Calculated properties

We ran PET-OMAD-S (machine-learned potential) on ZrHgS2 in R-3m and found that its volume is 23.6 Å³ per atom.
When SnGe2O3 in No. 11 is calculated with r²SCAN+rVV10, the volume is 15.3 Å³ per atom.
When WTiRb2N4 in No. 82 (+1% biaxial strain in the (001) plane) is calculated with hybrid DFT (HSE06), the computed smallest direct gap is 2.775 eV, the hole mass (harmonic mean over directions) is 0.664 m_e, the energy relative to the unstrained cell is 1.049 meV/atom and the mean in-plane stress, positive in tension is 0.903 GPa.
We ran PET-OMat-S (machine-learned potential) on MoZr4C4 in No. 87 and found that its bulk modulus is 194 GPa.
We ran PET-OMAD-S+D3(BJ) (machine-learned potential) on C12H24As2Te2 in No. 2 and found that its volume is 10.1 Å³ per atom.
When V2ZrS in No. 63 is calculated with hybrid DFT (HSE06), the density of states within about 0.2 eV of the Fermi level is 0.375 states/eV per atom, the shear modulus (Hill average) is 117.3 GPa, the Young's modulus (Hill average) is 290.6 GPa, the Poisson's ratio (Hill average) is 0.239, the longitudinal speed of sound in a polycrystal is 7.284 km/s and the transverse speed of sound in a polycrystal is 4.266 km/s.
When Ru2Ba2AsPF2 in No. 74 (+4.5% shear strain between [100] and [001]) is calculated with vdW-DF3-opt2, the energy relative to the unstrained cell is 4.978 meV/atom and the shear stress is 1.776 GPa.
When Y4Sb3Bi in No. 47 is calculated with DFT (r2SCAN), the computed band gap is 0.00 eV.
We ran DFT (PBEsol) on Al3RuHf2 in No. 194 (+2.4% uniaxial strain along [11-20]) and found that its volume is 16.7 Å³ per atom.
When ReCoS4 in No. 65 is calculated with DFT (r2SCAN), the density of states within about 0.2 eV of the Fermi level is 0.761 states/eV per atom.
When PbCu2O2 in I41/amd is calculated with LDA+U, the computed band gap is 0.91 eV. Measurements on PbCu2O2 (C2/c) find a band gap of 1.7 eV (powder, optical measurement).
We ran SCAN+rVV10 on ZrHfSr2Sb4 in No. 10 (on the lattice of Ca2HfZrSb4) and found that its density of states within about 0.2 eV of the Fermi level is 0.181 states/eV per atom.